Calculated properties

compound  space group  case  theory  computed band gap [eV]  experiment
PuCu2Si2  I4/mmm  -  r2SCAN meta-GGA  0.00  -
V2Ir3Zn  P4/mmm  pressurized to 3 GPa  r2SCAN meta-GGA  0.00  -
Lu2ScAlO6  C2/m  -  HSE06 hybrid DFT  5.55  -
La4NbZrO10  Amm2  -  vdW-DF-cx  0.00  -
CoAg3  Pm-3m  -  HSE06 hybrid DFT  0.00  -
FePdAl2  P4/mmm  at the lattice parameters of FeNiAl2  HSE12s  0.00  -
Mg5Pd4Co  P4/mmm  -  HSE06 hybrid DFT  0.00  -
Ti12CO3N2  Cmm2  pressurized to 7.5 GPa  HSE06 hybrid DFT  0.00  -
Hf4BC3  Pm-3m  +0.8% axial strain in the [111] direction  LDA (VWN)  0.00  -
CBrN  I4mm  at 4 GPa  DD-RSH-CAM  7.26  -
HfSSe  -  sheet, on the lattice of TaSSe  DFT (PBEsol)  0.17  -
ordered Cd0.8Zn0.2O  I4  -  HSE06 hybrid DFT  1.01  Cd0.8Zn0.2O (alloy, Fm-3m): optical gap = 2.52 eV (film, Optical gap)